Simulation summary

crystal	symmetry	measured	method	result
hexagonal La2O3	P-3m1	formation enthalpy = -1797 kJ/mol	DFT (r2SCAN)	E_f -3.68 eV/atom
Tl3VS4	I-43m	a = 7.497 Å (cubic)	HSEsol	unit cell dimension a 7.470 angstrom
α-PdSn2	-	formation enthalpy = -150 kJ/mol (at 300 K, by direct drop calorimetry)	hybrid DFT (HSE06)	E_f -0.43 eV/atom
Ba2V2Te2O11	P21/m	-	HSE06+D3	unit cell dimension a 7.418 angstrom; lattice constant b 7.604 angstrom; unit-cell parameter c 9.500 angstrom; β 93.88 degrees
YAB (YAl3(BO3)4)	R32	-	DFT (PBEsol)	E_f -2.90 eV/atom
half-Heusler MnIrSn	-	-	HSEsol	E_f -0.35 eV/atom
LaTi2Al20	Fd-3m	a = 14.771 Å (298 K, diffraction)	HSE06+D3	unit cell dimension a 14.435 angstrom
Ti2InC	P63/mmc	-	DFT (LDA)	V/N 14.3 Å³/atom